Calculated properties

According to SCAN+rVV10, tetragonal BaAlSiF in P4/nmm, tetragonal has a formation energy of -1.83 eV/atom.
Measurements on MoC (phase not stated) find a Debye temperature of 620 K. According to r2SCAN, WC-type MoC has a ΘD (elastic) of 811.7 K.
According to B1WC, tetragonal Sr4ZnO5 in I4/m, tetragonal has a volume of 15.3 Å3/atom.
In the lab, MnCo2Si (Fm-3m) shows a saturation moment per atom of 1.225 μB. According to LDA, Heusler MnCo2Si in Fm-3m, cubic has a net magnetization of 1.25 μB per atom.
According to PBEsol+DMFT, trigonal TaWCo4 in P-3m1, trigonal has a largest screened d-shell local moment in the paramagnetic phase of 0.296 μB, a maximum short-time (τ = 0) d-shell moment of 1.498 μB and a ratio of the quasiparticle effective mass to the band mass of 1.365.
According to r2SCAN+D3(BJ), trigonal Hf3SnS5Se3 in P3m1, trigonal has an average electron effective mass of 0.53 m₀.
At the PET-OMat-S (machine-learned potential) level, hexagonal Hf3Zr3NiSb2 in P-62m, hexagonal shows a GH of 57.57 GPa, a Young's modulus (Voigt–Reuss–Hill average) of 148.5 GPa, a second-order elastic constant C11 of 196.3 GPa, a second-order elastic constant C12 of 74.47 GPa, a second-order elastic constant C13 of 92.47 GPa and a second-order elastic constant C33 of 150.2 GPa.
At the TM level, monoclinic TaNiPt in C2/m, monoclinic (under 6 GPa) (remark: doubtful: the average over energy may be far from the value at the Fermi level itself, and can even change the other way) shows an electronic DOS in a window of about ±0.4 eV centered on the Fermi energy of 0.471 states/eV per atom.
At the DD-RSH-CAM level, Rb2Al2Se3S in P1 (at 4 GPa) shows a calculated bandgap energy of 4.88 eV.
According to PBEsol, rhombohedral Zr2GaB in R-3m, rhombohedral has a volume of 17.1 Å3/atom.
At the r2SCAN level, orthorhombic Sc4Bi3S in Cmmm, orthorhombic shows a formation energy of -1.09 eV/atom.
At the rev-vdW-DF2 level, rhombohedral Lu2CCl2 in R-3m, rhombohedral (uniaxially strained by -2% along [1-100]) (remark: doubtful) shows an average electron effective mass of 0.42 m₀.
At the r2SCAN+rVV10 level, cubic SiC2N4 in Pn-3m, cubic shows an optical transition energy (median) of 6.718 eV.
At the PBEsol level, rhombohedral BaCdPCl in R3m, rhombohedral shows a formation energy of -1.17 eV/atom.
At the rev-vdW-DF2 level, tetragonal LiO2Br in P4_2/ncm, tetragonal ((001) plane strained biaxially by +2.4%, remaining dimensions unchanged) shows a strain energy of 2.615 meV per atom and a mean biaxial stress (tension positive) of 1.526 GPa.
At the HSE06 level, rhombohedral Sn2Hg2SeTe3 in R-3m, rhombohedral (with the lattice vectors of Pb2Hg2SeTe3) shows a calculated bandgap energy of 0.00 eV.
According to RPA@r2SCAN, Pb2AlTaO6 in P4/mmm (P4/mmm order with 67% unlike pairs) has a total-energy difference E − E(ordered Fm-3m) of 40.98 meV per atom.
According to SevenNet-0 (machine-learned potential), trigonal B2Al2NP3 in P3m1, trigonal has a volume of 13.6 Å3/atom.
At the DSH level, cubic HfSiO4 in F-43m, cubic shows a calculated lowest direct bandgap of 9.410 eV.
According to PET-OMat-S (machine-learned potential), hexagonal CsIrS2 in P6_3/mmc, hexagonal has a formation energy of -0.64 eV/atom.
According to PBEsol, hexagonal Au2Ge3 in P6_3/mmc, hexagonal has a volume of 19.7 Å3/atom.
At the AM05 level, BaCaSn2O6 in P4/mmm shows a volume of 13.8 Å3/atom.
According to vdW-DF-cx, orthorhombic FeMn2Si2 in Immm, orthorhombic (with the lattice vectors of FeTi2Si2) has an electronic DOS in a window of about ±0.2 eV centered on the Fermi energy of 0.614 states/eV per atom, a near-EF spin polarization of -26.67 % and a largest on-site spin moment of 2.973 μB.
At the HSE06+D3 level, monoclinic C7H6N2 in P2_1, monoclinic (under 0.5 GPa) shows a calculated lowest direct bandgap of 4.499 eV.